- ordered CoGa$_{0.6}$Al$_{0.4}$ [R$\bar{3}$m, #166]: MACE-MPA-0 (machine-learned potential) (remark: without LO-TO splitting) highest zone-center phonon 313 cm⁻¹
- HgMg$_{2}$SeTe$_{2}$ [I$\bar{4}$m2, #119]: PBE shear modulus (Hill average) 13.68 GPa, Young's modulus (Hill average) 36.55 GPa, elastic constant C11 61.07 GPa, elastic constant C12 22.51 GPa, elastic constant C13 31.65 GPa
- Cr$_{3}$P [I$\bar{4}$2m, #121]: PET-OMat-S (machine-learned potential) formation energy -0.33 eV per atom; vs observed: Cr3P (I-4): formation enthalpy -0.4774 eV/atom (powder, 298.15 K, Knudsen effusion and DSC)
- VBC [P-6m2], on the lattice of MoBC: LDA mean distance to the nearest neighbour 1.887 Å, mean distance from the V site to its 12 nearest neighbours 2.438 Å
- AgAl [P-6m2], +1% biaxial strain in the (0001) plane: PBEsol volume 16.3 Å³ per atom; vs observed: unstrained AgAl (R-3m): volume 17.18 Å³/atom (diffraction)
- Zn5S4Se [Imm2]: r2SCAN density 4.403 g/cm³, mean distance to the nearest neighbour 2.342 Å, lattice constant a 3.851 Å, lattice constant b 19.25 Å, lattice constant c 5.435 Å, mean distance from the Zn site to its 4 nearest neighbours 2.357 Å
- CMoSi [I4mm, #107], ε$_{biax}$ = +1% in the (001) plane: PBEsol density of states within about 0.2 eV of the Fermi level 0.409 states/eV per atom, mean Fermi velocity 4.621 10⁵ m/s, mean in-plane stress, positive in tension 3.402 GPa
- InAlPAs [R3m], -2% biaxial strain in the (0001) plane: PET-OMAD-S+D3(BJ) (machine-learned potential) energy relative to the unstrained cell 8.098 meV/atom, mean in-plane stress, positive in tension -2.895 GPa
- Cu3AsS4 [Pmn21], +1.5% biaxial strain in the (001) plane: vdW-DF2 energy relative to the unstrained cell 3.373 meV/atom, mean in-plane stress, positive in tension 1.708 GPa
- CdHgBr4, sheet, +3.2% uniaxial strain in its plane, at right angles to a shortest lattice vector, other dimensions held: PBE mean distance to the nearest neighbour 2.829 Å, height between the outermost atoms 3.107 Å, shortest distance from Br to its first shell of neighbours 2.815 Å, longest distance from Br to its first shell of neighbours 2.962 Å
- R8 Si [R-3], +1% uniaxial strain along [0001]: PBEsol (remark: without LO-TO splitting) highest zone-center phonon 481 cm⁻¹; vs observed: unstrained Si (Fd-3m): highest zone-centre phonon 520 cm⁻¹ (Raman scattering)
- SiO2 [P6222], +2.25% shear strain between [1-100] and [11-20]: non-SCC DFTB (tight binding) energy relative to the unstrained cell 1.144 meV/atom, shear stress 1.256 GPa
- Co$_{3}$KSn$_{3}$ [Pmmn, #59]: PBE largest spin moment on one atom 1.370 μB
- AlN, ε_[11$\bar{2}$0] = +2.4%, uniaxial: PET-OMAD-S (machine-learned potential) energy relative to the unstrained cell 5.533 meV/atom, uniaxial stress, positive in tension 6.890 GPa
- defect chalcopyrite CdIn$_{2}$Te$_{4}$: SevenNet-l3i5+D3(BJ) (machine-learned potential) formation energy -0.33 eV per atom
- Ba$_{4}$O$_{12}$SnZr$_{3}$ [Im$\bar{3}$m, #229]: LDA density 6.611 g/cm³, mean distance to the nearest neighbour 2.241 Å, lattice constant a 8.289 Å, mean distance from the Sn site to its 6 nearest neighbours 2.065 Å